DFT results

Pb3Si3CGe5 (space group P3m1) | PBEsol | formation energy from the elements: 0.45 eV atom⁻¹
FeBN$_{2}$ (space group P$\bar{6}$m2) | r2SCAN+rVV10 | DOS within ~0.2 eV of E$_{F}$: 0.385 states/eV per atom | mean Fermi velocity ⟨v$_{F}$⟩: 3.498 10⁵ m/s
RbLiTa2O6 (space group Fm-3m), at 5 GPa | PBEsol | calculated bandgap: 2.18 eV
Sn$_{2}$CuPdNi$_{4}$ (space group R$\bar{3}$m) | PET-OMat-S (machine-learned potential) | average volume per atom: 13.7 Å³/atom
Sc$_{2}$PBr$_{2}$Cl (space group Pmmm), -1% biaxial strain in the (010) plane | PBE | average volume per atom: 24.5 Å³/atom
SnVS$_{4}$ (space group Cmmm), at 1 GPa | PBEsol | net magnetization: 0.17 μB per atom
MnCu$_{2}$N$_{2}$ (space group P$\bar{3}$m1) | PBEsol | average volume per atom: 9.4 Å³/atom
Sc2AlN3 (space group Immm) | MACE-MPA-0 (machine-learned potential) | average volume per atom: 10.5 Å³/atom
GeSi$_{5}$ (space group P3m1) | r2SCAN | formation energy from the elements: 0.01 eV atom⁻¹
SnHfS$_{4}$ (space group Cmmm), -0.75% biaxial strain in the (001) plane | PBEsol | average volume per atom: 22.3 Å³/atom
YBiV2O8 (space group I-4m2), +3% biaxial strain in the (110) plane | HSE06 | calculated min. direct gap: 4.259 eV; vs experiment: unstrained Bi0.5Y0.5VO4 (alloy, I41/amd): band gap 2.7 eV (diffuse reflectance onset)
Bi$_{2}$GaTl (space group P4/mmm), +2% biaxial strain in the (001) plane, other dimensions held | LDA (remark: doubtful) | DOS within ~0.2 eV of E$_{F}$: 0.444 states/eV per atom | mean Fermi velocity ⟨v$_{F}$⟩: 6.444 10⁵ m/s
VHfCN (space group P4/mmm) | RPBE (remark: doubtful) | formation energy from the elements: -0.92 eV atom⁻¹
CoAuAl (space group P3m1) | PBEsol | net magnetization: 0.30 μB per atom
ordered Sn$_{0.375}$Si$_{0.125}$Ge$_{0.5}$ (space group R3), -1% biaxial strain in the (0001) plane | r2SCAN | average volume per atom: 24.3 Å³/atom
TaSiC$_{2}$ (space group P3m1), +4.5% biaxial strain in the (0001) plane | LAK | DOS within ~0.2 eV of E$_{F}$: 0.413 states/eV per atom | mean Fermi velocity ⟨v$_{F}$⟩: 3.572 10⁵ m/s
ZrGeO$_{4}$ (zirconium orthogermanate) (space group I4$_{1}$/a), +0.75% uniaxial strain along [001] | PBEsol | average volume per atom: 10.4 Å³/atom; vs experiment: unstrained ZrGeO4 (I41/a): volume 10.41 Å³/atom (diffraction)
Y$_{5}$AsSe$_{3}$Te$_{3}$ (space group P3m1), on the lattice of Bi5AsSe3Te3 | rVV10 | DOS within ~0.4 eV of E$_{F}$: 0.588 states/eV per atom
cubic perovskite strontium zirconium oxide | LDA | calculated min. direct gap: 3.360 eV
AlGa$_{2}$Sb$_{3}$ (space group P3m1), P3m1 order with 17% unlike pairs | LAK (remark: doubtful: it includes the strain energy of another functional's geometry) | formation energy from the elements: -0.26 eV atom⁻¹
MgSnSSe (space group Pmm2), on the lattice of PbMgSSe | HSE06 | calculated bandgap: 0.76 eV
orthorhombic antimony(III) selenide, +3% biaxial strain in the (100) plane | r2SCAN+D3(BJ) | average volume per atom: 28.5 Å³/atom; vs experiment: unstrained Sb2Se3 (Pnma): volume 27.09 Å³/atom (diffraction)
Sn$_{2}$CGe (space group P$\bar{4}$m2) | PBE+D3(BJ) | lowest q = 0 optical phonon frequency ν$_{opt}$ (minus sign if imaginary): 71.32 cm⁻¹
Au10InBi (space group C2) | PBEsol | shortest In nearest-neighbour distance: 2.881 Å | maximum first-shell bond length around indium: 2.966 Å
Sn$_{4}$Ni$_{4}$CuAg$_{7}$ (space group Pm), -2% biaxial strain in the (010) plane | PBE | DOS within ~0.4 eV of E$_{F}$: 0.437 states/eV per atom | strain energy per atom: 5.461 meV per atom | ⟨σ$_{∥}$⟩ (tension positive): -2.579 GPa
Pt$_{3}$Hf$_{2}$Se$_{10}$ (space group P$\bar{3}$m1) | r2SCAN (remark: doubtful: it includes the strain energy of another functional's geometry) | formation energy from the elements: -0.88 eV atom⁻¹
Al8Te3Se3S2 (space group Pm) | r2SCAN+D3(BJ) | ρ: 3.535 g/cc | average nearest-neighbour interatomic distance: 2.460 Å | a-axis length: 6.608 Å | b: 3.826 Å | lattice angle β of the conventional cell: 90.78 degrees | mean bond length between the Al site and its 4 nearest neighbours: 2.514 Å
As2Sb2Se3Te3, sheet | PBEsol (remark: doubtful) | E$_{vac}$ − E$_{VBM}$: 5.09 eV
ZnS (zinc(II) sulfide) (space group P3m1), +0.8% uniaxial strain along [1-100] | r2SCAN | strain energy per atom: 0.354 meV per atom | tension-positive uniaxial stress: 0.851 GPa
In$_{3}$Y$_{2}$BP$_{6}$ (space group Cm) | PBE | average P-site bond length (first coordination sphere): 2.570 Å
NiAs-type MoN (space group P63/mmc), +4.5% uniaxial strain along [11-20] | RPBE | DOS within ~0.2 eV of E$_{F}$: 0.489 states/eV per atom | mean Fermi velocity ⟨v$_{F}$⟩: 6.586 10⁵ m/s
BiSbSTe$_{2}$ (space group R3m) | PW91 | calculated min. direct gap: 0.183 eV